Computed values

1. Sb2S3 (antimony(III) sulfide), freestanding sheet, uniaxially strained by +1.6% along a shortest lattice vector, transverse dimensions unchanged: DFT-LDA calculated min. direct gap 1.215 eV
2. ordered Sr3Si0.75Ge0.25O (#6), +3% strain along the [001] axis, no transverse cell relaxation: HSE06 hybrid DFT calculated min. direct gap 0.993 eV
3. monoclinic benzene (C6H6): HSE06+D3(BJ) calculated min. direct gap 5.423 eV
4. kesterite-type copper zinc tin sulfide, -1.2% uniaxial strain parallel to [110]: r2SCAN meta-GGA calculated min. direct gap 0.536 eV
5. CaGeS2 (#227): r2SCAN meta-GGA calculated min. direct gap 2.354 eV
6. LaF3 (lanthanum trifluoride) (#194), +2% strain along the [0001] axis, no transverse cell relaxation: HSE06 hybrid DFT calculated min. direct gap 9.592 eV, median optical excitation energy 14.89 eV [experiment: unstrained LaF3 (P-3c1): band gap = 9.7 eV]
7. AuBi3O6 (P2/m): B3LYP calculated min. direct gap 2.725 eV
8. ordered Hg0.4Mg0.6S0.8Se0.2 (#119): HSE03 calculated min. direct gap 2.167 eV
9. C10H4Br4N2 (#9), external pressure of 6 GPa: HSE06+D3(BJ) calculated min. direct gap 3.881 eV
10. wurtzite boron monophosphide, +6.75% shear, axes [1-100] and [11-20]: PBE0-1/3 calculated min. direct gap 3.917 eV, energy relative to the unstrained structure 31.50 meV atom⁻¹, τ 13.03 GPa [experiment: BP (F-43m): smallest direct gap = 4.25 eV (film, photo- and electroreflectance)]
11. SnSr2H8 (#12), (001) biaxial strain, ε = +1%: DFT (PBEsol) calculated min. direct gap 2.392 eV
12. MgMoO4 (magnesium molybdate) (#15): r2SCAN+rVV10 calculated min. direct gap 3.365 eV [experiment: MgMoO4 (C2/m): optical gap = 4.97 eV (the energy at which the edge's Urbach tails converge, from 100 to 500 K, by optical absorption, on a single crystal)]
13. PbH3Br (Cmc21), at 7.5 GPa: HSE06+D3 calculated min. direct gap 3.844 eV
14. CuInS2 (#166): mBEEF calculated min. direct gap 1.735 eV [experiment: CuInS2 (chalcopyrite, I-42d): band gap = 1.54 eV (298 K)]
15. rhombohedral BaBiO3 (R-3), -3% uniaxial strain along [0001]: WC calculated min. direct gap 1.298 eV
16. PtNiO3 (#148): sX-LDA calculated min. direct gap 3.819 eV, maximum local spin moment 1.819 μ_B
17. InGa3AsSb3 (Amm2): HSE06 hybrid DFT calculated min. direct gap 0.527 eV, median optical excitation energy 3.720 eV
18. Sn2Al2AgLiSe8 (#44), +0.5% uniaxial strain parallel to [001]: HSE12s calculated min. direct gap 0.895 eV, median optical excitation energy 5.352 eV
19. C6H18Cl4P2Si (#14), external pressure of 2 GPa: HSE06+D3 calculated min. direct gap 5.688 eV
20. SbGa3Se4Te2 (#8): evGW0@r2SCAN calculated min. direct gap 2.068 eV
21. 36H-carborundum, +4.5% uniaxial strain parallel to [0001]: HSE06 hybrid DFT calculated min. direct gap 3.898 eV, energy relative to the unstrained structure 34.61 meV atom⁻¹, longitudinal stress in uniaxial tension (+) or compression (−) 23.25 GPa [experiment: unstrained SiC (cubic, F-43m): smallest direct gap = 6.0 eV (300 K)]
22. ZrHf2Se4Te2 (#8), external pressure of 2 GPa: HSE06+D3(BJ) (remark: doubtful) calculated min. direct gap 0.558 eV
23. SnZn4S3Se2 (Imm2): vdW-DF2 calculated min. direct gap 1.217 eV
24. LiSb3O4Br2 (Amm2): HSE06 hybrid DFT calculated min. direct gap 3.470 eV, polycrystalline shear modulus in the Voigt-Reuss-Hill approximation 27.69 GPa, Hill-averaged Young's modulus 69.29 GPa, Hill-averaged Poisson ratio 0.251, longitudinal sound speed in the polycrystalline material 3.850 km/s, isotropic aggregate VS 2.219 km/s